When hafnium zirconium chloride (HfZrCl8) [P2, no. 3] (biaxially strained by -1.5% in the (001) plane) is calculated with PET-OMAD-S+D3(BJ) (machine-learned potential), the volume is 24.9 Å³/atom.
We ran PET-OMat-S (machine-learned potential) on Sn3Si [P63mc] and found that its volume is 32.3 Å³/atom.
We ran PET-OMat-S (machine-learned potential) on lanthanum yttriate [Cm, no. 8] (biaxially strained by +1% in the (001) plane) and found that its volume is 15.7 Å³/atom.
When K2CdF2Br2 [P4/mmm] is calculated with LDA, the volume is 24.2 Å³/atom.
We ran MACE-MPA-0 (machine-learned potential) on cadmium zinc oxide (CdZn3O4) [Cm, no. 8] and found that its volume is 13.5 Å³/atom.
We ran PET-OMat-S+D3(BJ) (machine-learned potential) on hafnium titanium iodide (HfTiI8) [P2, no. 3] (-1% uniaxial strain parallel to [010]) and found that its volume is 38.0 Å³/atom.
When lithium indium vanadium oxide (Li4InVO6) [Cm, no. 8] (biaxially strained by +0.5% in the (001) plane) is calculated with PET-OMat-S (machine-learned potential), the volume is 12.1 Å³/atom.
We ran GGA-PBEsol on HfZrTiGeO8 [I-4, no. 82] and found that its volume is 10.4 Å³/atom.
When Mn2STe [R-3m, no. 166] is calculated with PET-OMat-S (machine-learned potential) (remark: not the ground state), the volume is 19.1 Å³/atom.
When cesium vanadium oxide (Cs4V5O12) [P-3m1, no. 164] is calculated with PBE+U, the volume is 14.7 Å³/atom.
We ran PET-OMat-S (machine-learned potential) on Zr3ZnN [Cmcm] and found that its volume is 17.3 Å³/atom.
When Mn2NiAu [P4/mmm] is calculated with LDA, the volume is 13.1 Å³/atom.
We ran GGA-PBE on copper cadmium gallium sulfide (CuCd2GaS4) [I-42m, no. 121] (biaxially strained by -2.4% in the (100) plane) and found that its volume is 22.0 Å³/atom.
When lead zirconate titanate 50/50 [Pmm2, no. 25] (biaxially strained by +0.5% in the (001) plane) is calculated with r²SCAN, the volume is 13.9 Å³/atom.
When zinc telluride [P6_3mc, no. 186] is calculated with GGA-PBEsol, the volume is 27.8 Å³/atom. When ZnTe (F-43m) is measured, the volume is 28.08 Å³/atom (diffraction).
When hafnium zirconium nitride (Hf3Zr2N5) [R-3m, no. 166] (biaxially strained by -1% in the (0001) plane) is calculated with MACE-MPA-0 (machine-learned potential), the volume is 11.8 Å³/atom.
When Ni2PCl [P-4m2, no. 115] is calculated with MACE-MPA-0 (machine-learned potential), the volume is 16.6 Å³/atom.
We ran GGA-PBE on magnesium zinc oxide (Mg3Zn4O7) [R3m, no. 160] (R3m ordering, 43% unlike pairs) and found that its volume is 12.3 Å³/atom.
We ran GGA-PBEsol on Ge3N2P2 [P2_1/m, no. 11] and found that its volume is 16.7 Å³/atom.
When the Li-Rh-In compound LiRhIn2 [Fm-3m, no. 225] is calculated with LDA, the volume is 16.3 Å³/atom.
When vanadium tungsten nitride (VWN2) [Amm2, no. 38] (+1.5% uniaxial strain parallel to [001]) is calculated with GGA-PBEsol, the volume is 9.4 Å³/atom.
When hexagonal lithium iodide is calculated with GGA-PBEsol, the volume is 31.8 Å³/atom. In the lab, LiI (Fm-3m) shows a volume of 27.00 Å³/atom (diffraction).
We ran PET-OMAD-S (machine-learned potential) on BaSrZr2O6 [Fm-3m] (at 4 GPa) and found that its volume is 14.0 Å³/atom.
We ran PET-OMat-S (machine-learned potential) on hafnium zirconium nitride (HfZr4N5) [R-3m, no. 166] (biaxially strained by -1% in the (0001) plane) and found that its volume is 11.9 Å³/atom.